First-principles data

orthorhombic CdZnSeS (space group Pmm2, orthorhombic), (1,1) superlattice; HSE06@PBE; calculated band gap: 1.77 eV; vs measured: Cd0.5Zn0.5S0.5Se0.5 (wurtzite, P63mc): band gap = 2.43 eV (film, 300 K, optical transmission)